{"formula": "hexagonal Li3P", "sg": "P63/mmc", "case": "+3% biaxial strain in the (0001) plane, other dimensions held", "xc": "revPBE+D3(BJ)", "remark": "without LO-TO splitting", "highest optical phonon frequency at Γ [cm⁻¹]": 565}
{"formula": "MgZnTi2O6", "sg": "C2/c", "xc": "PBEsol", "remark": "without LO-TO splitting", "highest optical phonon frequency at Γ [cm⁻¹]": 837}
{"formula": "tetragonal Fe2PtNi5", "sg": "P4/mmm", "xc": "SevenNet-l3i5 (machine-learned potential)", "remark": "without LO-TO splitting", "highest optical phonon frequency at Γ [cm⁻¹]": 252}
{"formula": "HfTiSi2O8", "sg": "Immm", "xc": "PBE", "remark": "without LO-TO splitting", "highest optical phonon frequency at Γ [cm⁻¹]": 845}
{"formula": "orthorhombic GaB2As3", "sg": "Imm2", "case": "biaxial ε∥ = +0.5%, (001) plane", "xc": "PBE", "remark": "without LO-TO splitting", "highest optical phonon frequency at Γ [cm⁻¹]": 621}
{"formula": "B2 CoGa", "case": "biaxial ε∥ = -1.5%, (001) plane", "xc": "PBEsol", "remark": "doubtful: differences from other cells or methods may come from unequal k-meshes, smearings or other settings; without LO-TO splitting", "highest optical phonon frequency at Γ [cm⁻¹]": 253}
{"formula": "hexagonal ordered Ge0.5Si0.5O2", "sg": "P63", "case": "lattice parameters set to SnSiO4 values", "xc": "PBE", "remark": "without LO-TO splitting", "highest optical phonon frequency at Γ [cm⁻¹]": 1049}
{"formula": "chalcopyrite silver indium disulfide", "case": "(110) plane strained biaxially by -3%, remaining dimensions unchanged", "xc": "SevenNet-l3i5 (machine-learned potential)", "remark": "without LO-TO splitting", "highest optical phonon frequency at Γ [cm⁻¹]": 321}
{"formula": "rhombohedral lead(II) titanate", "sg": "R3m", "experimental value": "PbTiO3 (tetragonal, P4mm): highest zone-centre phonon 794 cm⁻¹ (single crystal, A1(LO3) mode, Raman)", "xc": "PBEsol", "remark": "without LO-TO splitting", "highest optical phonon frequency at Γ [cm⁻¹]": 564}
{"formula": "cubic indium monophosphide", "sg": "F-43m", "case": "biaxial ε∥ = +2%, (001) plane", "experimental value": "unstrained InP (zinc blende, F-43m): highest zone-centre phonon 302 cm⁻¹ (confocal micro-Raman)", "xc": "PBE", "remark": "without LO-TO splitting", "highest optical phonon frequency at Γ [cm⁻¹]": 278}
{"formula": "orthorhombic ordered Mg0.25Zn0.75O", "sg": "Pmm2", "case": "biaxial ε∥ = +1.5%, (001) plane", "xc": "PBE", "remark": "without LO-TO splitting", "highest optical phonon frequency at Γ [cm⁻¹]": 527}
{"formula": "CsCl-type AuZn", "xc": "r2SCAN+rVV10", "remark": "without LO-TO splitting", "highest optical phonon frequency at Γ [cm⁻¹]": 146}
{"formula": "trigonal Fe2Co7Ni", "sg": "P3m1", "xc": "MEAM (force field)", "remark": "without LO-TO splitting", "highest optical phonon frequency at Γ [cm⁻¹]": 297}
{"formula": "orthorhombic CdSnSeTe", "sg": "Pmm2", "case": "lattice parameters set to CdZnSeTe values", "xc": "LDA", "remark": "without LO-TO splitting", "highest optical phonon frequency at Γ [cm⁻¹]": 270}
{"formula": "tetragonal Pb2F2ClBr", "sg": "P4mm", "xc": "PET-MAD-S 1.6 (machine-learned potential)", "remark": "without LO-TO splitting", "highest optical phonon frequency at Γ [cm⁻¹]": 280}
{"formula": "NbWO5", "sg": "I4mm", "xc": "PBE", "remark": "without LO-TO splitting", "highest optical phonon frequency at Γ [cm⁻¹]": 932}
{"formula": "moly disulfide", "case": "2D sheet, uniaxial ε = +3% along the shortest lattice translation", "xc": "PBEsol", "remark": "without LO-TO splitting", "highest optical phonon frequency at Γ [cm⁻¹]": 469}
{"formula": "tetragonal ordered SnS0.5Se0.5", "sg": "P4/mmm", "case": "ε_[100] = -0.8%, uniaxial", "xc": "r²SCAN", "remark": "without LO-TO splitting", "highest optical phonon frequency at Γ [cm⁻¹]": 94}
{"formula": "hexagonal K10N3Br", "sg": "P-6m2", "xc": "PW91", "remark": "without LO-TO splitting", "highest optical phonon frequency at Γ [cm⁻¹]": 276}
{"formula": "tetragonal ordered Sc0.5In0.5N", "sg": "P4/mmm", "xc": "PET-OMAD-S (machine-learned potential)", "remark": "without LO-TO splitting", "highest optical phonon frequency at Γ [cm⁻¹]": 521}
{"formula": "orthorhombic ordered HgS0.25Te0.75", "sg": "Pmm2", "xc": "r²SCAN", "remark": "without LO-TO splitting", "highest optical phonon frequency at Γ [cm⁻¹]": 224}
{"formula": "monoclinic ordered AlSe0.25S0.75", "sg": "Pm", "xc": "SevenNet-l3i5 (machine-learned potential)", "remark": "doubtful: it relaxed to a cell whose proportions differ from the given one's by over 8%; without LO-TO splitting", "highest optical phonon frequency at Γ [cm⁻¹]": 489}
{"formula": "tetragonal palladium diarsenide", "sg": "I4/mmm", "case": "(001) plane strained biaxially by +2.4%, remaining dimensions unchanged", "xc": "PBE+D3(BJ)", "remark": "without LO-TO splitting", "highest optical phonon frequency at Γ [cm⁻¹]": 150}
{"formula": "rutile MgF2", "sg": "P42/mnm", "case": "-4.5% uniaxial strain along [100]", "experimental value": "unstrained MgF2 (P42/mnm): highest zone-centre phonon 515 cm⁻¹ (polarized Raman scattering at room temperature)", "xc": "WC", "remark": "without LO-TO splitting", "highest optical phonon frequency at Γ [cm⁻¹]": 502}